{"compound": "rhombohedral NiFe", "space_group": "#166", "expt.": "NiFe (P4/mmm): volume = 11.49 Å³/atom (diffraction)", "method": "SevenNet-0 (machine-learned potential)", "volume per atom [Å³/atom]": 11.3}
{"compound": "PtSnNb2Se8", "space_group": "P3m1", "method": "rev-vdW-DF2", "volume per atom [Å³/atom]": 23.0}
{"compound": "hexagonal Ba3PBi", "space_group": "#187", "method": "PET-OMat-S (machine-learned potential)", "volume per atom [Å³/atom]": 50.3}
{"compound": "cubic AuAl3", "space_group": "#225", "method": "PET-OMAD-S (machine-learned potential)", "volume per atom [Å³/atom]": 16.7}
{"compound": "tetragonal PdNi6Al", "space_group": "#123", "method": "PBEsol", "volume per atom [Å³/atom]": 11.2}
{"compound": "rhombohedral Ta4CrC5", "space_group": "#166", "system": "ε_biax = -0.5% in the (10-10) plane", "method": "PBEsol", "volume per atom [Å³/atom]": 10.4}
{"compound": "Al2TeSe", "space_group": "R3m", "method": "PBE+D3(BJ)", "volume per atom [Å³/atom]": 27.4}
{"compound": "tetragonal Fe5Co4Pd", "space_group": "#123", "system": "ε_biax = -2% in the (001) plane", "method": "CHGNet 0.3.0 (machine-learned potential)", "volume per atom [Å³/atom]": 11.7}
{"compound": "tetragonal Na2CaNI", "space_group": "#123", "system": "under uniaxial strain of -3% in the [100] direction", "method": "PBE+D2", "volume per atom [Å³/atom]": 21.4}
{"compound": "rhombohedral ordered Zn3Sb1.5As0.5", "space_group": "#166", "method": "PBEsol", "volume per atom [Å³/atom]": 23.1}
{"compound": "hexagonal Ga2AlN3", "space_group": "#186", "method": "PET-OMat-S+D3(BJ) (machine-learned potential)", "volume per atom [Å³/atom]": 11.1}
{"compound": "Ta6CN2", "space_group": "P312", "method": "LDA", "volume per atom [Å³/atom]": 13.1}
{"compound": "YSc5N6", "space_group": "Pmmm", "system": "+0.8% biaxial strain in the (001) plane", "method": "PET-MAD-S 1.6 (machine-learned potential)", "volume per atom [Å³/atom]": 12.0}
{"compound": "orthorhombic aluminum tantalate", "space_group": "#36", "system": "5 GPa", "expt.": "AlTaO4 (C2/m) at ambient pressure: volume = 11.73 Å³/atom (diffraction)", "method": "PBEsol", "volume per atom [Å³/atom]": 11.5}
{"compound": "trigonal tellurium", "expt.": "volume = 33.77 Å³/atom (diffraction)", "method": "PBE", "volume per atom [Å³/atom]": 34.4}
{"compound": "tetragonal ScAu2", "space_group": "#139", "method": "PET-OMat-S (machine-learned potential)", "volume per atom [Å³/atom]": 18.7}
{"compound": "trigonal hafnium ditelluride", "space_group": "#164", "method": "PBE+D3(BJ)", "volume per atom [Å³/atom]": 28.6}
{"compound": "tetragonal La3In4Cl", "space_group": "#140", "method": "PBEsol", "volume per atom [Å³/atom]": 27.1}
{"compound": "monoclinic Fe3Pt2Pd3Ag4", "space_group": "#10", "method": "EAM (force field)", "remark": "not the ground state", "volume per atom [Å³/atom]": 14.6}
{"compound": "rhombohedral Mg6ZnO7", "space_group": "#166", "system": "ε_biax = -1.2% in the (0001) plane", "method": "rigid-ion Morse (force field)", "volume per atom [Å³/atom]": 9.3}
{"compound": "rhombohedral SrFe2HfO6", "space_group": "#155", "method": "r²SCAN", "remark": "doubtful", "volume per atom [Å³/atom]": 11.5}
{"compound": "In3AlN4", "space_group": "Pc", "system": "+1% biaxial strain in the (001) plane", "method": "PBEsol", "volume per atom [Å³/atom]": 14.2}
{"compound": "hexagonal TiGe", "space_group": "#194", "method": "PET-OMat-S (machine-learned potential)", "volume per atom [Å³/atom]": 21.8}
{"compound": "hexagonal TaVN2", "space_group": "#174", "system": "1.5 GPa", "method": "LDA", "volume per atom [Å³/atom]": 10.0}